Calculated properties

We ran PBE on ZrCrGe (space group Pnma) and found that its largest atomic moment is 1.92 μB, its magnetisation is 0.00 T, its size of the spin polarisation at Fermi level is 0.0 % and its lead of parallel spins over the best other order is -32 meV per magnetic atom.

When NaMnF4 (space group P2_1/c) is calculated with r2SCAN+rVV10 (remark: the magnetic order is undecided), the largest atomic moment is 3.23 μB, the magnetisation is 0.62 T and the lead of parallel spins over the best other order is 0.0 meV per magnetic atom. Experiment gives it an ordered moment of 3.5 μB (for Mn, 4 K, neutron powder diffraction).

We ran r2SCAN+U on Sr2FeRuO6 (space group I4/mmm) and found that its largest atomic moment is 3.87 μB, its magnetisation is 0.00 T and its lead of parallel spins over the best other order is -96 meV per magnetic atom.

When RbMnN (space group P4/nmm) is calculated with r2SCAN+rVV10, the largest atomic moment is 3.16 μB, the magnetisation is 0.00 T, the size of the spin polarisation at Fermi level is 0.0 % and the lead of parallel spins over the best other order is -312 meV per magnetic atom.

When BaMnIrO6 (space group P312) is calculated with r2SCAN+U, the largest atomic moment is 2.58 μB and the magnetisation is 0.00 T.

When Zr2TiVO8 (space group I-42m) is calculated with r²SCAN, the largest atomic moment is 0.71 μB, the magnetisation is 0.09 T and the lead of parallel spins over the best other order is 1 meV per magnetic atom.

When Sr3Fe2RhO9 (space group P4/mmm) is calculated with r²SCAN, the largest atomic moment is 3.25 μB, the magnetisation is 0.64 T, the size of the spin polarisation at Fermi level is 23 % and the lead of parallel spins over the best other order is 29 meV per magnetic atom.

We ran r2SCAN+U+rVV10 on CuCoI3 (space group P6_3) and found that its largest atomic moment is 2.57 μB, its magnetisation is 0.00 T and its lead of parallel spins over the best other order is -10 meV per magnetic atom.

We ran r2SCAN+U on Ra2BiCoO6 (space group Cm) (remark: the magnetic order is undecided) and found that its largest atomic moment is 2.84 μB, its magnetisation is 0.00 T, its size of the spin polarisation at Fermi level is 0.0 % and its lead of parallel spins over the best other order is -15 meV per magnetic atom.

We ran r²SCAN on Tl2CuF4 (space group Cmce) (remark: the magnetic order is undecided) and found that its largest atomic moment is 0.76 μB, its magnetisation is 0.10 T and its lead of parallel spins over the best other order is 0.0 meV per magnetic atom.

We ran PBE on CrO(OH) (space group Pmn2_1) and found that its largest atomic moment is 2.31 μB, its magnetisation is 0.00 T and its lead of parallel spins over the best other order is -30 meV per magnetic atom.

We ran r²SCAN on CrVS3 (space group P6_322) and found that its largest atomic moment is 2.68 μB, its magnetisation is 0.28 T, its size of the spin polarisation at Fermi level is 100 % and its lead of parallel spins over the best other order is -68 meV per magnetic atom.

When NaTiVO4 (space group P2_1/m) is calculated with r²SCAN, the largest atomic moment is 1.41 μB, the magnetisation is 0.00 T and the lead of parallel spins over the best other order is -79.2 meV per magnetic atom.

We ran PBE on ScFeCo2 (space group R-3m) and found that its largest atomic moment is 2.42 μB, its magnetisation is 0.95 T, its size of the spin polarisation at Fermi level is 47 % and its lead of parallel spins over the best other order is 87 meV per magnetic atom.

We ran r2SCAN+U on BaSrNiPoO6 (space group I-4) and found that its largest atomic moment is 1.65 μB, its magnetisation is 0.00 T and its lead of parallel spins over the best other order is -57.6 meV per magnetic atom.

We ran HSE06 on LiMoF4 (space group Cmmm) and found that its largest atomic moment is 1.41 μB and its magnetisation is 0.00 T.

We ran r²SCAN on KV(SO4)2 (space group R-3) and found that its largest atomic moment is 1.56 μB, its magnetisation is 0.15 T and its lead of parallel spins over the best other order is 0.0 meV per magnetic atom.

We ran r2SCAN+rVV10 on Mn3Cr2Se6 (space group P-3m1) (remark: the magnetic order is undecided) and found that its largest atomic moment is 4.34 μB, its magnetisation is 0.58 T and its lead of parallel spins over the best other order is -37 meV per magnetic atom.

We ran r2SCAN+rVV10 on FeNbS3 (space group P2_1/m) and found that its largest atomic moment is 2.69 μB, its magnetisation is 0.00 T, its size of the spin polarisation at Fermi level is 0.0 % and its lead of parallel spins over the best other order is -116 meV per magnetic atom.

We ran r2SCAN+U on Al2TiVO6 (space group P1) and found that its largest atomic moment is 1.57 μB, its magnetisation is 0.37 T and its lead of parallel spins over the best other order is 3 meV per magnetic atom.

When Al3Cr3P2Te6 (space group R-3m) is calculated with r²SCAN, the largest atomic moment is 2.99 μB, the magnetisation is 0.00 T and the lead of parallel spins over the best other order is -14 meV per magnetic atom.

When Fe3VO6 (space group P-1) is calculated with r2SCAN+U, the largest atomic moment is 3.91 μB, the magnetisation is 0.00 T and the lead of parallel spins over the best other order is -195.9 meV per magnetic atom.

We ran r2SCAN+U on NiCoF6 (space group R-3) and found that its largest atomic moment is 1.71 μB, its magnetisation is 0.40 T and its lead of parallel spins over the best other order is 12.9 meV per magnetic atom.

When Gd3PbC (space group Pm-3m) is calculated with r²SCAN, the largest atomic moment is 7.03 μB, the magnetisation is 2.08 T, the size of the spin polarisation at Fermi level is 70 % and the lead of parallel spins over the best other order is 33 meV per magnetic atom.

We ran r2SCAN+rVV10 on Cs3MnS4 (space group P-6) and found that its largest atomic moment is 2.96 μB, its magnetisation is 0.00 T and its lead of parallel spins over the best other order is -53 meV per magnetic atom.

We ran r²SCAN on MnCrSe2Br (space group Pnma) and found that its largest atomic moment is 4.39 μB, its magnetisation is 0.82 T and its lead of parallel spins over the best other order is 2 meV per magnetic atom.

We ran r2SCAN+rVV10 on Ag2TcCl6 (space group R-3) and found that its largest atomic moment is 2.00 μB, its magnetisation is 0.00 T and its lead of parallel spins over the best other order is -16 meV per magnetic atom.

When EuBrCl (space group P4/nmm) is calculated with r2SCAN+rVV10, the largest atomic moment is 6.91 μB, the magnetisation is 0.91 T and the lead of parallel spins over the best other order is 2 meV per magnetic atom.

We ran r²SCAN on HgFe2S4 (space group P-42m) and found that its largest atomic moment is 3.42 μB, its magnetisation is 0.00 T and its lead of parallel spins over the best other order is -485 meV per magnetic atom.

When EuRu4B4 (space group P4_2/nmc) is calculated with PBE, the largest atomic moment is 6.43 μB, the magnetisation is 0.00 T, the size of the spin polarisation at Fermi level is 0.0 % and the lead of parallel spins over the best other order is -1 meV per magnetic atom.

When TiMnGa (space group P6_3/mmc) is calculated with PBE, the largest atomic moment is 2.65 μB, the magnetisation is 0.51 T, the size of the spin polarisation at Fermi level is 20 % and the lead of parallel spins over the best other order is 46 meV per magnetic atom.

We ran r²SCAN on CaLaTiMoO6 (space group Pc) and found that its largest atomic moment is 1.43 μB, its magnetisation is 0.00 T and its lead of parallel spins over the best other order is -68 meV per magnetic atom.